- GaAlO3 (Pm-3m): SevenNet-l3i5 (machine-learned potential) arithmetic mean of the Voigt and Reuss shear moduli 45.56 GPa, polycrystalline Young's modulus (Hill) 126.3 GPa, elastic stiffness constant C11 249.5 GPa, elastic stiffness constant C12 153.6 GPa, elastic stiffness constant C44 44.03 GPa, Poisson's ratio (Hill) 0.387
- Mg2InAlO5 (P6_3/mmc, hexagonal): MACE-MPA-0 (machine-learned potential) arithmetic mean of the Voigt and Reuss shear moduli 55.84 GPa, polycrystalline Young's modulus (Hill) 148.3 GPa, elastic stiffness constant C11 217.6 GPa, elastic stiffness constant C12 115.7 GPa, elastic stiffness constant C13 93.43 GPa, elastic stiffness constant C33 257.1 GPa
- ordered Na0.5Li0.5LaSe2 (P4/mmm, tetragonal): GGA-PBE arithmetic mean of the Voigt and Reuss shear moduli 26.65 GPa, polycrystalline Young's modulus (Hill) 67.90 GPa, elastic stiffness constant C11 94.95 GPa, elastic stiffness constant C12 23.15 GPa, elastic stiffness constant C13 17.77 GPa
- B2 AlNi (Pm-3m), on the lattice of AlCu: CHGNet 0.3.0 (machine-learned potential) arithmetic mean of the Voigt and Reuss shear moduli 26.18 GPa, polycrystalline Young's modulus (Hill) 71.87 GPa, elastic stiffness constant C11 111.5 GPa, elastic stiffness constant C12 85.71 GPa, elastic stiffness constant C44 41.93 GPa, Poisson's ratio (Hill) 0.373; vs lab value: unstrained AlNi (Pm-3m): shear modulus 71.5 GPa (polycrystal, 295 K), C44 112.1 GPa (single crystal), Poisson's ratio 0.313 (polycrystal, 295 K); unstrained AlNi (B2, Pm-3m): C12 143.2 GPa; unstrained AlNi (Pm-3m): Young's modulus 188 GPa (polycrystal, 298 K), C11 212 GPa
- CsCl-type rubidium fluoride: GGA-PBE arithmetic mean of the Voigt and Reuss shear moduli 10.82 GPa, polycrystalline Young's modulus (Hill) 28.84 GPa, ΔE relative to the B1 phase 99.65 meV atom⁻¹, Poisson's ratio (Hill) 0.332; vs lab value: RbF (NaCl structure, Fm-3m): Young's modulus 33.35 GPa (polycrystal, 298 K, Voigt-Reuss-Hill average of single-crystal constants, from single-crystal elastic constants), Poisson's ratio 0.299 (polycrystal, 298 K, Voigt-Reuss-Hill average of single-crystal constants, from single-crystal elastic constants); RbF (rock salt, Fm-3m): shear modulus 12.84 GPa (295 K, Hill average of single-crystal constants, ultrasonic pulse)
- AgCu2Sn (Pm, monoclinic): PET-MAD-S 1.6 (machine-learned potential) arithmetic mean of the Voigt and Reuss shear moduli 29.28 GPa, polycrystalline Young's modulus (Hill) 80.02 GPa, Poisson's ratio (Hill) 0.367, v_L (polycrystal) 3.860 km s⁻¹, speed of sound (shear waves, polycrystal) 1.771 km s⁻¹, Debye temperature derived from elastic moduli 237.1 K
- TaZrN2 (P-6m2, hexagonal): PET-OMat-S (machine-learned potential) arithmetic mean of the Voigt and Reuss shear moduli 169.8 GPa, polycrystalline Young's modulus (Hill) 419.8 GPa, elastic stiffness constant C11 494.7 GPa, elastic stiffness constant C12 126.6 GPa, elastic stiffness constant C13 137.2 GPa, elastic stiffness constant C33 607.3 GPa
- WReO6 (P4/mmm): PET-OMAD-S (machine-learned potential) arithmetic mean of the Voigt and Reuss shear moduli 126.3 GPa, polycrystalline Young's modulus (Hill) 322.5 GPa, highest phonon frequency at q = 0 for the cell used in the calculation 1034 cm^-1, Poisson's ratio (Hill) 0.276, v_L (polycrystal) 7.548 km s⁻¹, speed of sound (shear waves, polycrystal) 4.197 km s⁻¹